Computed values

Formula & Space group & Theory & Remark & Result & experiment \\
\hline
Fe4Sb2O9 & Pbam & r2SCANh & - & largest local moment 3.94 μ_B; magnetization 0.00 T; energy advantage of parallel spin alignment over the best alternative arrangement -204 meV per magnetic atom & - \\
Li15IrNb2O15 & C2/m & DFT-r2SCAN & the magnetic order is undecided & largest local moment 0.85 μ_B; magnetization 0.07 T & - \\
ZrVZn4 & F-43m & DFT-r2SCAN & - & largest local moment 2.53 μ_B; magnetization 0.36 T; magnitude of the spin polarization at the Fermi level 33 %; energy advantage of parallel spin alignment over the best alternative arrangement 27 meV per magnetic atom & - \\
NaBiNiWO6 & Pc & r2SCANh & - & largest local moment 1.70 μ_B; magnetization 0.00 T; energy advantage of parallel spin alignment over the best alternative arrangement -9 meV per magnetic atom & - \\
Ru2O2F5 & P-1 & DFT-r2SCAN & - & largest local moment 1.05 μ_B; magnetization 0.00 T & - \\
Sc6Ge2VS6 & Fm-3m & DFT-r2SCAN & - & largest local moment 2.29 μ_B; magnetization 0.00 T; magnitude of the spin polarization at the Fermi level 0.00 %; energy advantage of parallel spin alignment over the best alternative arrangement -11 meV per magnetic atom & - \\
BaLa2Fe2O7 & P42/mnm & r2SCAN+U & - & largest local moment 3.88 μ_B; magnetization 0.00 T; energy advantage of parallel spin alignment over the best alternative arrangement -264 meV per magnetic atom & - \\
Cs4Co2VReN7 & P-1 & DFT-r2SCAN & - & largest local moment 2.16 μ_B; magnetization 0.00 T; energy advantage of parallel spin alignment over the best alternative arrangement -137 meV per magnetic atom & - \\
AgHfF6 & C2/m & r2SCAN+rVV10 & - & largest local moment 0.64 μ_B; magnetization 0.00 T; energy advantage of parallel spin alignment over the best alternative arrangement -7 meV per magnetic atom & - \\
CaGdLuO4 & Imma & DFT-r2SCAN & - & largest local moment 6.85 μ_B; magnetization 0.00 T; energy advantage of parallel spin alignment over the best alternative arrangement -2 meV per magnetic atom & - \\
La2Mn3RhP4 & P-4m2 & DFT-r2SCAN & the magnetic order is undecided & largest local moment 3.52 μ_B; magnetization 0.24 T; magnitude of the spin polarization at the Fermi level 29 % & - \\
SrFeO3 & Pm-3m & DFT-HSE06 & - & largest local moment 3.83 μ_B; magnetization 0.83 T; energy advantage of parallel spin alignment over the best alternative arrangement 8 meV per magnetic atom & SrFeO3 (cubic perovskite, Pm-3m): ordered moment = 2.7 μB (for Fe, spiral order, near-stoichiometric oxygen) \\
CoNi2 & P-3m1 & DFT-r2SCAN & - & largest local moment 1.99 μ_B; magnetization 1.22 T; magnitude of the spin polarization at the Fermi level 72 %; energy advantage of parallel spin alignment over the best alternative arrangement 29 meV per magnetic atom & - \\
Ba3Nb32VO56 & P1 & DFT-r2SCAN & the magnetic order is undecided & largest local moment 1.30 μ_B & - \\
Ni4TiGe3O12 & R-3 & DFT-r2SCAN & - & largest local moment 1.64 μ_B; magnetization 0.00 T; energy advantage of parallel spin alignment over the best alternative arrangement -4 meV per magnetic atom & - \\
M'-GdTaO4 & - & DFT-HSE06 & the magnetic order is undecided & largest local moment 6.88 μ_B; magnetization 0.00 T; energy advantage of parallel spin alignment over the best alternative arrangement -1 meV per magnetic atom & GdTaO4 (C2/c): saturation moment per atom = 1.147 μB (powder, saturating magnetisation at 2 K and 9 T) \\
TaWCoBi & Cmcm & DFT-r2SCAN & - & largest local moment 1.32 μ_B; magnetization 0.00 T; magnitude of the spin polarization at the Fermi level 0.00 %; energy advantage of parallel spin alignment over the best alternative arrangement -13.8 meV per magnetic atom & - \\
LiFeAsO3 & P1 & r2SCAN+U & - & largest local moment 3.43 μ_B; magnetization 0.00 T; energy advantage of parallel spin alignment over the best alternative arrangement -4.9 meV per magnetic atom & - \\
NiHf(BO3)2 & R-3 & DFT-r2SCAN & - & largest local moment 1.69 μ_B; magnetization 0.00 T; energy advantage of parallel spin alignment over the best alternative arrangement -2 meV per magnetic atom & - \\
Ca7Cu17O24 & Pmm2 & r2SCAN+U & - & largest local moment 0.69 μ_B; magnetization 0.00 T; energy advantage of parallel spin alignment over the best alternative arrangement -106 meV per magnetic atom & - \\
K4In4Ta5W3O24 & R3m & DFT-r2SCAN & the magnetic order is undecided & largest local moment 0.23 μ_B; magnetization 0.04 T; magnitude of the spin polarization at the Fermi level 61 %; energy advantage of parallel spin alignment over the best alternative arrangement 0.5 meV per magnetic atom & - \\
Sr2MnGe3(PO4)6 & P-1 & r2SCANh & the magnetic order is undecided & largest local moment 4.38 μ_B; magnetization 0.14 T; energy advantage of parallel spin alignment over the best alternative arrangement 0.0 meV per magnetic atom & - \\
Y6ZrTe8 & P-1 & DFT-r2SCAN & the magnetic order is undecided & largest local moment 0.75 μ_B; magnetization 0.02 T; magnitude of the spin polarization at the Fermi level 26 %; energy advantage of parallel spin alignment over the best alternative arrangement 5 meV per magnetic atom & - \\
K4Ti9Sb6Te6 & R-3m & r2SCAN+rVV10 & the magnetic order is undecided & largest local moment 0.65 μ_B; magnetization 0.02 T; magnitude of the spin polarization at the Fermi level 16 %; energy advantage of parallel spin alignment over the best alternative arrangement 0.0 meV per magnetic atom & - \\